DFT results

Within PBE+D3, indium at the tin position (4-fold site) in Sn2Si4C3Ge3 [P3m1] (sublattice concentration 1/6) is found to have a calculated gap between filled and empty levels of 0.000 eV.
Within r²SCAN, the (11-20) surface of wurtzite GaSb [P63mc] (10.7 Å film) is found to have a calculated smallest direct gap of 1.286 eV. Experiment gives GaSb (P63mc) a band gap of 0.84 eV (nanostructure, monochromated valence EELS onset).
Within PBE, neutral antisite gallium on the arsenic sublattice in GaAs (32-atom cell, Ga-rich growth conditions) (remark: doubtful: it includes the strain energy of another functional's geometry) is found to have a formation energy of 1.47 eV.
CdTh2 [I4/mcm] was studied in PBEsol, where its volume equals 28.4 Å³ per atom.
Within r²SCAN, ordered Si0.5Ge0.5 [Iba2] is found to have a density of states within about 0.4 eV of the Fermi level of 0.096 states/eV per atom and an energy of mixing from Si and Ge in the Ia-3 structure of 17.17 meV/atom.
Within PBE, Ge4CSi3 [P3m1] is found to have a volume of 19.4 Å³ per atom.
A two-dimensional (2D) nanosheet of SnSb2Se2Te2 [R3m] (thickness 1 layer) was studied in r2SCAN+rVV10 (remark: doubtful: it includes the strain energy of another functional's geometry), where its formation energy equals -0.19 eV per atom.
Mg2BaN2 (110) [P2/m] (thickness t = 5.4 Å) was studied in r2SCAN+D4, where its electron affinity equals 2.17 eV.
InCsI2 (10-10) [P-3m1] (thickness t = 17.9 Å) was studied in HSE06@PBE, where its ionization potential equals 5.63 eV.
Within WC, 2H-Ge (10-10) (hydrogen-terminated film, 10.4 Å thick) (remark: doubtful: it includes the strain energy of another functional's geometry) is found to have a surface energy relative to the bulk and H2 molecules of 0.237 J/m².
Ga2InAu2 (0001) [P6_3/mmc] (thickness t = 19.7 Å) was studied in PBE, where its work function equals 4.03 eV.
Within PET-OMAD-S (machine-learned potential), AlRu2Ta [P4/mmm] is found to have a bulk modulus of 233 GPa.